DFT results

Q: What does PBEsol give for a sheet of As1 Br1 Zr1 (+2% biaxial strain in its plane) (remark: without LO-TO splitting)?
A: The maximum zone-center phonon frequency (no LO-TO splitting) is 256 cm-1.

Task: estimate the PBE result for Co2IrNiAs2 in P-62m (remark: doubtful).
Answer: electronic density of states near the Fermi level (within about 0.4 eV) 0.878 states/eV per atom and spin polarisation near the Fermi level -46.54 %

Q: What does r2SCAN give for Nb2CSn MAX phase?
A: The volume per atom is 15.9 Å^3/atom.

Q: What does PBEsol give for orthorhombic BaBr2 in Pnma (at 4 GPa)?
A: The length of lattice vector a is 7.761 Å, the b lattice parameter is 4.751 Å, the unit cell dimension c is 9.576 Å, the density ρ is 5.589 g/cm^3, the ⟨dNN⟩ is 3.142 Å and the minimum first-shell coordination distance d_min of Ba is 3.081 Å.
In experiments on BaBr2 (C23, Pnma) at ambient pressure, the density is 4.781 g/cm³. In experiments on BaBr2 (Pnma), a = 8.276, b = 4.956, c = 9.919 Å (quoted from Brackett et al., on the paper's own axes).